Simulation summary

With MS-PBEl, we obtain for arsenic on the bismuth site in hexagonal YbAgBi in P6₃mc (1 in 12) (remark: doubtful) a density of states within about 0.4 eV of the Fermi level of 0.104 states/eV per atom. With DFT-LDA, we obtain for YGa6 in P4/nbm a density of states within about 0.4 eV of the Fermi level of 0.206 states/eV per atom. Calculations on Bi substituting for Pd (11-fold site) in Pd2Ge in P31m (1 in 18) with r2SCAN+SOC yield a density of states within about 0.4 eV of the Fermi level of 0.241 states/eV per atom. Calculations on germanium on the tin site (12-fold site) in tetragonal Y₂Sn₃Sb in I4₁/amd (1 in 12) with DFT (r2SCAN) yield a density of states within about 0.4 eV of the Fermi level of 0.339 states/eV per atom. Experiment gives Sr2Fe3O3S2 (Pbam) an ordered moment of 3.6 μB (for Fe, 2 K, neutron powder diffraction). Calculations on orthorhombic Sr₂Fe₃O₃S₂ in Pbam with DFT (r2SCAN) yield a density of states within about 0.4 eV of the Fermi level of 0.268 states/eV per atom, a spin polarisation near the Fermi level of -53.95 % and a largest spin moment on one atom of 3.458 μB. With HSEsol, we obtain for Si substituting for Sn in Ag2Sn in C2/m (1 in 12) a density of states within about 0.4 eV of the Fermi level of 0.285 states/eV per atom. With BEEF-vdW, we obtain for rhombohedral V₃Mn₄Si in R-3m a density of states within about 0.4 eV of the Fermi level of 0.598 states/eV per atom, a spin polarisation near the Fermi level of -40.31 % and a largest spin moment on one atom of 0.701 μB. With DFT (r2SCAN), we obtain for a neutral vacant aluminum site (site 2 of 2) in trigonal Ti₂TaRu₆Al₃ in P-3m1 (36-atom cell) a density of states within about 0.4 eV of the Fermi level of 0.708 states/eV per atom. With MS-PBEl, we obtain for zinc on the tin site in cubic Ti₃Sn in Pm-3m (1 in 8) a density of states within about 0.4 eV of the Fermi level of 1.352 states/eV per atom. Calculations on a neutral vacant yttrium site (next to 2 As, 1 Sb and 3 Se) in monoclinic Y₄SbAsSe₂ in P2/m (32-atom cell) with r2SCAN+SOC yield a density of states within about 0.4 eV of the Fermi level of 0.283 states/eV per atom. With optB88-vdW, we obtain for hexagonal Hf₃ZrNb₂N₆ in P-6m2 a density of states within about 0.4 eV of the Fermi level of 0.339 states/eV per atom. Calculations on cadmium on the indium site in hexagonal Pd₂InGa in P6₃/mmc (1 in 8) with hybrid DFT (HSE06) yield a density of states within about 0.4 eV of the Fermi level of 0.258 states/eV per atom. Calculations on gold on the silicon site in orthorhombic Co₂Si (dicobalt silicide) in Pnma (1 in 8) with hybrid DFT (HSE06) (remark: doubtful: the cells may be in different spin or electronic states, so their differences needn't come from the stated change) yield a density of states within about 0.4 eV of the Fermi level of 0.212 states/eV per atom, a spin polarisation near the Fermi level of 7.86 %, a net spin moment of the cell of 21.58 μB and a largest spin moment on one atom of 2.002 μB. With rev-vdW-DF2, we obtain for lead on the tin site in trigonal Ta₆CoSn₂ in P31m (1 in 6) a density of states within about 0.4 eV of the Fermi level of 0.660 states/eV per atom. Calculations on spinel MgTi₂O₄ with vdW-DF2 yield a density of states within about 0.4 eV of the Fermi level of 0.637 states/eV per atom, a spin polarisation near the Fermi level of 15.78 % and a largest spin moment on one atom of 0.241 μB. Calculations on La2RuZn3 in R-3m with hybrid DFT (HSE06) yield a density of states within about 0.4 eV of the Fermi level of 0.556 states/eV per atom. Calculations on a neutral vacant palladium site (site 2 of 4) in tetragonal Y₂ZrPd₉ in P4/mmm (24-atom cell) with DFT (PBEsol) yield a density of states within about 0.4 eV of the Fermi level of 0.362 states/eV per atom. With hybrid DFT (HSE06), we obtain for tin on the gallium site (site 1 of 3) in orthorhombic Sr₂Au₃CuGa₄ in C222 (1 in 12) a density of states within about 0.4 eV of the Fermi level of 0.356 states/eV per atom. With r2SCAN+D3(BJ), we obtain for bismuth on the tellurium site (next to 1 Ti and 2 Zr) in monoclinic ZrTiTe₄ in P2/m (1 in 16) a density of states within about 0.4 eV of the Fermi level of 0.408 states/eV per atom. With hybrid DFT (HSE06), we obtain for Ga substituting for B in Ca3Pd9B2Ge in P-3m1 (1 in 4) a density of states within about 0.4 eV of the Fermi level of 0.272 states/eV per atom. Calculations on a neutral vacant lanthanum site in tetragonal La₂Ir₄GaAs₃ in P-4m2 (30-atom cell) with BEEF-vdW yield a density of states within about 0.4 eV of the Fermi level of 0.566 states/eV per atom. With hybrid DFT (HSE06), we obtain for a neutral vacant iridium site (next to 5 Ir, 2 Nb and 6 Ti) in orthorhombic Ti₅NbIr₆ in Immm (24-atom cell) a density of states within about 0.4 eV of the Fermi level of 0.512 states/eV per atom. With DFT (PBEsol), we obtain for a neutral vacant lanthanum site in orthorhombic La₂PtPd₅ in Pbam (32-atom cell) a density of states within about 0.4 eV of the Fermi level of 0.637 states/eV per atom. Calculations on neutral antisite magnesium on the europium sublattice in trigonal EuMg₂Sb₂ in P-3m1 (30-atom cell) with hybrid DFT (HSE06) (remark: doubtful) yield a density of states within about 0.4 eV of the Fermi level of 0.010 states/eV per atom. With r2SCAN+rVV10, we obtain for hexagonal TiNiC in P-62m a density of states within about 0.4 eV of the Fermi level of 0.476 states/eV per atom. With BEEF-vdW, we obtain for NbRu2Fe in P4/mmm a density of states within about 0.4 eV of the Fermi level of 0.853 states/eV per atom, a spin polarisation near the Fermi level of -37.18 % and a largest spin moment on one atom of 3.124 μB. With DFT (PBEsol), we obtain for silver on the molybdenum site in A15 trimolybdenum silicide in Pm-3n (1 in 24) (remark: doubtful: the average over energy may be far from the value at the Fermi level itself, and can even change the other way) a density of states within about 0.4 eV of the Fermi level of 0.520 states/eV per atom. Calculations on Sc substituting for Zr (site 2 of 2) in HfZr2TiN4 in P3m1 (1 in 8) with hybrid DFT (HSE06) yield a density of states within about 0.4 eV of the Fermi level of 0.204 states/eV per atom. With hybrid DFT (HSE06), we obtain for hexagonal Mn (manganese) in P6₃/mmc a density of states within about 0.4 eV of the Fermi level of 0.810 states/eV per atom. Calculations on a neutral Au interstitial in BaAuAgGe2 in I-4m2 (25-atom cell) with DFT (PBEsol) yield a density of states within about 0.4 eV of the Fermi level of 0.356 states/eV per atom. With DFT (PBEsol), we obtain for monoclinic Co₂Ni₃Cu₂ in Cm a density of states within about 0.4 eV of the Fermi level of 1.080 states/eV per atom, a spin polarisation near the Fermi level of -62.06 %, a largest spin moment on one atom of 1.680 μB and an energy of mixing from Co5Cu2 and Ni5Cu2 in the C2/m structure of -5.021 meV/atom. With hybrid DFT (HSE06), we obtain for In6NPSb4 in Pmm2 a density of states within about 0.4 eV of the Fermi level of 0.058 states/eV per atom.